Simulation summary

crystal; space group; system; experimental value; functional; theoretical Eg [eV]
FeCoNi; C2/m; -; -; DFT-r2SCAN; 0.00
NiAs-type BiNi; -; (101̄0) facet, slab thickness = 7.1 Å; bulk BiNi (B8_1, P63/mmc): band gap 0 eV (a metal, no gap); PW91; 0.00
WSi2; -; (0001) film, about 9 Å thick; -; HSE06+D3(BJ)-ATM; 0.00
WSSe; P-3m1; sheet, 2 layers; WSSe (P3m1): optical gap 1.89 eV (film, 1 layer, 4 K, reflectance contrast and photoluminescence); HSE06@PBE; 1.58
3R-tungsten disulfide; -; -; optical gap 2.07 eV (3R); PBE0@PBE; 2.00
TiTaSi₂; P6̄m2; (010) facet, slab thickness = 7.3 Å; -; DFT-r2SCAN; 0.00
ordered Cd₀.₂₅Mg₀.₂₅Hg₀.₅S₀.₂₅Te₀.₇₅; Pm; -; -; PBE0; 1.43
Ga₂InAsSb₂; P3m1; (112̄0) facet, slab thickness = 8.6 Å; -; revPBE+D3; 0.81